CuCs<sub>2</sub>GeBr<sub>2</sub>Cl<sub>4</sub> (I4/mmm) by r2SCAN+rVV10 -> formation energy per atom -1.42 eV/atom
Lu<sub>2</sub>Te (R-3m) by r2SCAN+rVV10 -> formation energy per atom -0.73 eV/atom
KMnP (P4/nmm) by r2SCAN+rVV10 (remark: or more) -> hole effective mass in the heaviest direction 50 m0
BeThLaSi<sub>3</sub> (Pmm2) by GGA-PBEsol -> Allen–Dynes logarithmic average frequency 22.1 meV, electron–phonon coupling constant times mean square phonon energy 291 meV²
NbO<sub>4</sub>Cl (C2) by r2SCAN+rVV10 -> total magnetic moment per atom 0.00 Bohr magnetons per atom
Ga<sub>2</sub>Y (P6/mmm) by r²SCAN -> crystal density 6.07 g/cm³, cohesive energy (E<sub>coh</sub>) 4.04 eV/atom, electronic DOS g(E<sub>F</sub>) 0.358 per eV per atom
Ti<sub>2</sub>Li<sub>2</sub>CO<sub>2</sub> (R-3m) by r²SCAN -> crystal density 4.04 g/cm³, decomposition energy (negative if stable) 28 meV per atom, cohesive energy (E<sub>coh</sub>) 5.65 eV/atom, electronic DOS g(E<sub>F</sub>) 0.28 per eV per atom
Th<sub>3</sub>YC<sub>3</sub>O (Pm-3m) by anisotropic Eliashberg theory in PBEsol -> superconducting transition temperature from anisotropic Eliashberg theory 7.7 K
CrInCu<sub>2</sub>S<sub>4</sub> (Pm) by r²SCAN -> maximum local magnetic moment 2.79 μ_B, magnetization 0.00 T, FM stabilisation energy against the most favourable competing order -8 meV per magnetic atom
Cs3VSe4 (Pnma) by r2SCAN+rVV10 -> volume per atom 37.0 Å3/atom
cubic perovskite potassium magnesium hydride by r²SCAN -> high-frequency dielectric constant ε<sub>∞</sub> (r2SCAN) 3.30
thallium hexafluorosilicate (Fm-3m), gap: own, wavelength: 589, thickness: 500 by r²SCAN -> calculated optical absorption edge minus bandgap 0.00 eV, calculated Kane energy E<sub>P</sub> of the lowest direct interband transition 4.21 eV, difference in optical absorption threshold between polarizations 0.00 eV, α(589 nm) 0.00 per μm, theoretical maximum solar cell efficiency for a film 500 nm thick 0.0 %, index of refraction at 589 nm 1.71; vs experimental value: refractive index = 1.546 (powder, at 589 nm, grain immersion in white light)